Computed values

## CoNiCuAl3 in Amm2
DFT-r2SCAN results
lattice constant a: 2.846 Å
lattice constant b: 4.083 Å
lattice constant c: 12.31 Å
density: 6.086 g/cm³
mean distance to the nearest neighbour: 2.464 Å
shortest distance between two atoms: 2.456 Å

## ScGaN2 in P2/m
DFT-PBEsol results
volume: 10.3 Å³ per atom

## monoclinic NiNaSe2(001) in C2/c, thickness t = 4.9 Å
DFT-PBEsol results
surface energy: 0.47 J/m²

## NbSeBr in F-43m, (001) surface, 5.2 Å film
DFT-PBEsol results
work function: 4.62 eV

## β-Si3N4(0001) in P63/m, thickness t = 4.4 Å
DFT-PBEsol results
electron affinity: 4.53 eV
measured: Si3N4 (amorphous): electron affinity = 2.1 eV

## tetragonal Nb5Sb4(001) in I4/m, thickness t = 7.1 Å
DFT-PBE results
surface energy: 1.61 J/m²

## MoN in P3m1, neutral O interstitial, 36-atom cell, Mo-rich
DFT (LDA) results
remark: doubtful: it includes the strain energy of another functional's geometry
defect formation energy: 3.26 eV

## orthorhombic WVSi4(010) in Cmmm, thickness t = 11.7 Å
DFT-PBEsol results
surface energy: 2.59 J/m²

## Au3In in Pmmn, neutral In vacancy, 32-atom cell, Au-rich
DFT-r2SCAN results
remark: doubtful: it includes the strain energy of another functional's geometry
defect formation energy: 0.43 eV

## monoclinic SnIn in C2/m
SevenNet-l3i5 (machine-learned potential) results
volume: 27.6 Å³ per atom

## CoNi3 in P63/mmc, (0001) surface, 4.0 Å film
WC results
net moment: 0.93 μB per atom

## orthorhombic Al3Co6TaNi2 in Pmm2
DFT (LDA) results
density of states within about 0.4 eV of the Fermi level: 0.874 states/eV per atom
spin polarisation near the Fermi level: -23.49 %
largest spin moment on one atom: 1.280 μB

## monoclinic Cd6S3Se2Te in Cm, neutral S_Se (site 2 of 2), 36-atom supercell, elemental reference states
PET-OMAD-S (machine-learned potential) results
defect formation energy: -0.12 eV

## K4HgAs2 in R-3m
PET-MAD-S 1.6 (machine-learned potential) results
volume: 38.1 Å³ per atom
measured: volume = 37.93 Å³/atom (diffraction)

## cubic PbGe in F-43m, neutral V_Pb, supercell of 32 atoms, under germanium-rich conditions
DFT (LDA) results
defect formation energy: 2.47 eV

## trigonal SnCuAuAg(11-20) in P3m1, thickness t = 8.4 Å
DFT-r2SCAN results
remark: doubtful: the k-mesh, or the interpolation on it, may be too coarse
density of states within about 0.2 eV of the Fermi level: 0.300 states/eV per atom